Simulation summary

* NbIrSn [F-43m]: r2SCANh calculated energy gap 1.4 eV
* SrRh4P3 [P4/mmm]: r2SCAN+SOC calculated energy gap 0.0 eV
* ZrPb2S5Se [P3m1], on the lattice of ZrSn2S5Se: HSE06+D3(BJ) min. optical phonon freq. at Γ (imag. as negative) 22.74 1/cm
* Cd3ZnS4 [R3m]: PET-MAD-S 1.6+D3(BJ) (machine-learned potential) formation enthalpy -0.9 eV per atom
* BCl [P4_2/nmc], under 0.5 GPa pressure: DFT-r2SCAN calculated energy gap 3.4 eV
* NbVMo2Se8 [Pmm2]: rVV10 formation enthalpy -0.6 eV per atom
* Fr3CsBr4F4 [Amm2]: DFT-PBEsol B0 19 GPa
* In2GaAsPSb [Cm]: SOGGA B0 59 GPa
* Mn3Pt2 [P4/mmm]: DFT-PBEsol (remark: not the ground state; doubtful) volume 14 Å³/atom
* rhombohedral Se [R-3], under 6 GPa pressure: DFT (LDA) calculated direct gap Eg,dir 0.510 eV [expt.: Se (P3221) at ambient pressure: smallest direct gap = 1.95 eV (at an unstated temperature)]
* Sr2LaTaO6 [R-3]: SevenNet-0 (machine-learned potential) (remark: without LO-TO splitting) highest Γ-point phonon frequency 736 1/cm
* GaScInN3 [Imm2]: DFT (LDA) electron band mass 0.16 m_0
* Y2CrN [R-3m], -1.5% biaxial strain in the (0001) plane: DFT-HSE06 min. optical phonon freq. at Γ (imag. as negative) 66.70 1/cm
* CaYLiS3 [C2/m]: DFT-PBEsol formation enthalpy -2.0 eV per atom
* Pt3Ni2Au [P4/mmm], at 5 GPa: DFT-r2SCAN (remark: doubtful) min. optical phonon freq. at Γ (imag. as negative) 56.72 1/cm
* In6NP2As3 [P3m1], -1% biaxial strain in the (0001) plane: N12 energy difference ΔE with respect to the unstrained lattice 2.258 meV per atom, half-trace of the in-plane stress tensor (compression negative) -1.356 GPa